Simulation summary

Formula & Space group & System & Method & Remark & Highest zone-center phonon [cm-1] & lab value \\
\hline
AuGaO3 & C2/c & - & SevenNet-l3i5 (machine-learned potential) & without LO-TO splitting & 600 & - \\
TiGe & P63/mmc & - & r²SCAN & without LO-TO splitting & 310 & - \\
α-CuInSe2 & - & -1% uniaxial strain parallel to [001] & GGA-PBE & without LO-TO splitting & 197 & unstrained CuInSe2 (I-42d): highest zone-centre phonon 212 cm⁻¹ (unpolarised far-infrared reflectivity) \\
Hf2TaNbC4 & C2/m & - & PET-OMat-S (machine-learned potential) & without LO-TO splitting & 692 & - \\
Sc2CrFeO6 & R3 & - & PET-OMat-S (machine-learned potential) & without LO-TO splitting & 623 & - \\
1T-PtSe2 & P-3m1 & at 0.5 GPa & LDA & without LO-TO splitting & 220 & - \\
Ti3Co3GeSi2 & P-62m & - & GGA-PBEsol & without LO-TO splitting & 439 & - \\
SnGeO4 & Cmmm & ε = +1.5% along [100], all other strain components zero & CHGNet 0.3.0 (machine-learned potential) & without LO-TO splitting & 689 & - \\
Ag3Al & Fm-3m & - & LDA & without LO-TO splitting & 207 & - \\
YInN2 & R-3m & - & MACE-MPA-0 (machine-learned potential) & without LO-TO splitting & 471 & - \\
MgI2 & R-3m & under biaxial strain of +3% in the (0001) plane & PET-OMat-S+D3(BJ) (machine-learned potential) & without LO-TO splitting & 248 & - \\
TlYS2 & R-3m & constrained to the TlBiS2 lattice & r²SCAN & without LO-TO splitting & 258 & - \\
Ga6PN5 & P31m & - & GGA-PBEsol & without LO-TO splitting & 647 & - \\
Zr4AlN3 & P6_3/mmc & - & PET-MAD-S 1.6 (machine-learned potential) & without LO-TO splitting & 508 & - \\
TaMo & Cmmm & - & GGA-PBEsol & without LO-TO splitting & 225 & - \\
Ba2SbVO6 & P4/mmm & - & PET-OMat-S (machine-learned potential) & without LO-TO splitting & 580 & - \\
GaS & - & nanosheet, constrained to the GaSe lattice & PET-MAD-S 1.6 (machine-learned potential) & without LO-TO splitting & 336 & - \\
γ′-TaCo3 & - & - & PET-OMat-S (machine-learned potential) & without LO-TO splitting & 245 & - \\
Cs4WSO6 & P3 & - & PET-MAD-S 1.6 (machine-learned potential) & without LO-TO splitting & 949 & - \\
SnPtSe4 & - & sheet, +1% biaxial strain in its plane & PET-OMAD-S (machine-learned potential) & without LO-TO splitting & 228 & - \\
Si-XII & - & - & RPBE & without LO-TO splitting & 467 & Si (diamond, Fd-3m): highest zone-centre phonon 519.5 cm⁻¹ (Raman) \\
MgCdW2O6 & Pmn2_1 & - & PET-OMAD-S (machine-learned potential) & without LO-TO splitting & 719 & - \\
w-BN & - & -3% biaxial strain parallel to (10-10), zero out-of-plane strain & GGA-PBE & without LO-TO splitting & 1166 & unstrained BN (hexagonal layered (h-BN), P63/mmc): highest zone-centre phonon 1365 cm⁻¹ (powder, Raman spectroscopy) \\
Cu2Co3 & P-3m1 & - & SevenNet-0 (machine-learned potential) & without LO-TO splitting & 275 & - \\
ReAg2Cl6 & R-3 & - & rVV10 & not the ground state; without LO-TO splitting & 328 & - \\
ScInN2 & P4/mmm & - & PET-OMat-S (machine-learned potential) & without LO-TO splitting & 499 & - \\
AlZn & P-6m2 & - & PET-OMAD-S (machine-learned potential) & without LO-TO splitting & 273 & - \\
IrSi & P213 & - & GGA-PBE & without LO-TO splitting & 350 & - \\
MgAl2PbO6 & P4/mmm & - & MACE-MPA-0 (machine-learned potential) & without LO-TO splitting & 705 & - \\
Gd2MnAlO6 & R-3 & - & PET-OMat-S (machine-learned potential) & without LO-TO splitting & 698 & - \\
Sr2ZrTiO6 & P4mm & - & GGA-PBEsol & without LO-TO splitting & 810 & - \\
PdAuSn8 & C222 & - & PET-OMat-S (machine-learned potential) & without LO-TO splitting & 147 & - \\